Simulation summary

| compound | space group | system | measured | functional | result |
|---|---|---|---|---|---|
| chalcopyrite CuBS2 | - | +3.38% shear strain between [110] and [001] | CuBS2 (I-42d): optical gap = 3.61 eV (at an unstated temperature, by diffuse reflectance, on a powder) | GGA-PBEsol | computed smallest direct gap 1.590 eV |
| GaAlZnSe2Te2 | C2 | - | - | HSE03 | computed smallest direct gap 2.028 eV |
| tetragonal zircon BiVO4 | I41/amd | +1.5% uniaxial strain along [001] | - | HSE | computed smallest direct gap 3.835 eV; energy relative to the unstrained cell 2.117 meV/atom; uniaxial stress, positive in tension 3.206 GPa |
| C12H4P2Se2 | P-1 | at 2 GPa | - | HSE06+D3 | computed smallest direct gap 1.174 eV |